- CsVN2 (Cmce, No. 64): HSE06 theoretical band gap 1.92 eV
- Li3Ni2SbO6 (C2/m, No. 12): r²SCAN+U theoretical band gap 3.64 eV
- BeCN2 (Pna2_1, No. 33): DD-RSH-CAM theoretical band gap 7.76 eV
- TlHfO2F (Pnma, No. 62): HSE06 theoretical band gap 2.61 eV
- V7B6S6 (P-31m): PBE theoretical band gap 0.00 eV
- Li17PO7 (I4mm, No. 107): HSE06 theoretical band gap 2.79 eV
- anti-La2O3-type trimagnesium dinitride: HSE06 theoretical band gap 2.84 eV [experiment: Mg3N2 (Ia-3): band gap 2.8 eV]
- Ba2OS (Pnma, No. 62): r2SCAN theoretical band gap 2.86 eV
- Eu2AlSiO6 (I4/mmm): r2SCAN theoretical band gap 0.00 eV
- LuOI (R-3m): HSE06 theoretical band gap 3.03 eV
- K2Te5 (Cmce, No. 64): HSE06 theoretical band gap 0.18 eV
- LiEu4InN2 (P-6m2, No. 187): r2SCAN theoretical band gap 0.00 eV
- cubic potassium calcium trifluoride: GW (G0W0@r²SCAN) theoretical band gap 10.80 eV [experiment: KCaF3 (Pnma): band gap 10.86 eV]
- BaSr2Ta2O8 (R-3m, No. 166): HSE06 theoretical band gap 5.86 eV
- KNaCd3O4 (Cm, No. 8): DD-r²SCANH with spin-orbit coupling theoretical band gap 2.41 eV
- ScIrGa (P-62m, No. 189): r2SCAN theoretical band gap 0.00 eV
- LiCuFeF6 (C2): r²SCAN+U theoretical band gap 0.97 eV
- K4HgAs2 (R-3m, No. 166): HSE06 theoretical band gap 1.42 eV
- Er3Ni2Al2Si2 (Amm2, No. 38): PBEsol (remark: 4f levels left out) theoretical band gap 0.00 eV
- TbNi2Sn2 (P2_1/m, No. 11): PBE (remark: 4f levels left out) theoretical band gap 0.00 eV
- NaGeP (P6_3mc, No. 186): HSE06 theoretical band gap 1.10 eV
- RbTlSe2 (R-3m): HSE06 theoretical band gap 0.91 eV
- CuBe3GaTe5 (P1, No. 1): HSE06 theoretical band gap 2.04 eV
- Ca2HfTe4 (Cmmm, No. 65): HSE06 theoretical band gap 1.13 eV